We ran PBEsol on PdCu2Al (P4/mmm, #123) and found that its elastic modulus C13 is 135.0 GPa, its elastic modulus C33 is 210.7 GPa, its elastic modulus C44 is 83.94 GPa and its Voigt-Reuss-Hill Poisson ratio ν_VRH is 0.343. When IrO2 (P42/mnm) (+2.25% shear strain between [110] and [001]) is calculated with LDA, the density of states within about 0.2 eV of the Fermi energy is 0.451 states/eV per atom, the total energy per atom referenced to zero strain is 1.879 meV/atom and the shearing stress (τ) is 2.600 GPa. When Ti6CoS2 (P-62m, #189) is calculated with r²SCAN, the mean atomic volume is 14 Å3/atom. We ran revTPSS on Pb2AlNbO6 (Fm-3m, #225) and found that its formation energy is -2.2 eV atom⁻¹. We ran HISS on Mo4Ru6CoNi (Cm) (+0.75% uniaxial strain along [001]) and found that its density of states within about 0.4 eV of the Fermi energy is 0.683 states/eV per atom. When C4Cl4S3 (P-1, #2) (ε_biax = -0.75% in the (001) plane) is calculated with rVV10, the total energy per atom referenced to zero strain is 0.279 meV/atom and the mean in-plane stress (negative in compression) is -0.234 GPa. When Fe2Co (I4/mmm, #139) is calculated with MACE-MPA-0 (machine-learned potential), the mean atomic volume is 12 Å3/atom. We ran HSE06+D3 on C5H5ClIN (P21/m, #11) (uniaxial ε_[001] = -2.25%, ε_⊥ = 0) and found that its electron band mass is 2.67 m_e. When Cu4Hg2SiGeS4Se4 (P1, #1) is calculated with OFR2 (remark: doubtful: the gap is so narrow that the bands may be crossed or inverted), the calculated E_g is 0.1 eV. As measured, unstrained NbPd3 (I4/mmm) has a volume of 15.01 Å³/atom (diffraction). We ran PBEsol on D022 NbPd3 (ε_biax = +1.5% in the (110) plane) and found that its mean atomic volume is 15 Å3/atom. We ran PET-OMat-S (machine-learned potential) on BaIrBi2 (Cmcm, #63) and found that its softest optical mode frequency at q = 0 (negative if unstable) is 13.94 1/cm. When NiAu (Pm-3m) is calculated with TPSS, the density of states within about 0.2 eV of the Fermi energy is 1.285 states/eV per atom and the mean Fermi velocity ⟨v_F⟩ is 2.466 10⁵ m/s. We ran r²SCAN on Na3Ba3Sb2Bi (P-62m, #189) and found that its K_0 is 28 GPa. We ran SevenNet-0 (machine-learned potential) on WNbRu4Co2 (Pmm2, #25) and found that its mean atomic volume is 14 Å3/atom. We ran PBEsol on LaMnIrP2 (F222, #22) and found that its formation energy is -1.0 eV atom⁻¹. We ran PBEsol+DMFT on BaLaMnRuO6 (I-4, #82) and found that its maximum long-time d-shell magnetic moment in the paramagnetic phase is 3.868 μB and its largest instantaneous d-shell magnetic moment is 3.966 μB. We ran TM on Ni9Al2Si (P4/mmm, #123) (6 GPa) and found that its calculated E_g is 0.0 eV. When ordered Sn0.5Si2.5C (Pmm2, #25) is calculated with r²SCAN, the mean atomic volume is 15 Å3/atom. When AgInSiSe4 (I-4, #82) is calculated with HSE06, the formation energy is -0.5 eV atom⁻¹. When PbCdSn2Te4 (P2/m, #10) is calculated with PET-OMAD-S (machine-learned potential), the K_0 is 43 GPa. We ran HSE03 on AgCuAlInSe4 (I-4, #82) and found that its calculated E_g is 0.9 eV. We ran r²SCAN on BaRh3Sn2 (P6/mmm) (-1% biaxial strain in the (11-20) plane) and found that its density of states within about 0.2 eV of the Fermi energy is 0.316 states/eV per atom and its mean in-plane stress (negative in compression) is -2.464 GPa. We ran HSE06 on K3SbO4 (P-43n, #218) (ε_biax = -1.5% in the (001) plane) and found that its density ρ is 3.072 g/cm^3, its mean nearest-neighbour distance is 2.175 Å, its minimum distance from K to its nearest neighbors is 2.655 Å, its longest K bond length in the first coordination shell is 2.706 Å and its relative change in the (001) interplanar spacing is 0.806 %. We ran v2-sregTM on zircon-type GdVO4 and found that its net magnetization is 1.2 μB/atom. When La3Y3PSb5 (P1, #1) is calculated with HSE06, the density of states within about 0.4 eV of the Fermi energy is 0.102 states/eV per atom. When Li4CuCl5 (R3m) is calculated with AM05, the calculated E_g is 1.9 eV. We ran r²SCAN on Cd3ZnS3Te (P3m1, #156) (uniaxial strain ε = -1% along [11-20]) and found that its average transverse strain is 0.342 %. When Sc3O (R-3c) is calculated with SevenNet-l3i5 (machine-learned potential), the softest optical mode frequency at q = 0 (negative if unstable) is 121.5 1/cm. When B7NP6 (I-4m2, #119) (ε_biax = +3% in the (001) plane) is calculated with r²SCAN, the mean atomic volume is 11 Å3/atom. When Ag2CuIn (P3m1, #156) (4 GPa) is calculated with WC, the mean atomic volume is 17 Å3/atom. We ran WC on Ni2CuGa (P4/mmm, #123) and found that its calculated E_g is 0.0 eV. When TiAgSi2 (P4/nmm, #129) is calculated with LAK (remark: doubtful: it includes the strain energy of another functional's geometry), the formation energy is 0.0 eV atom⁻¹.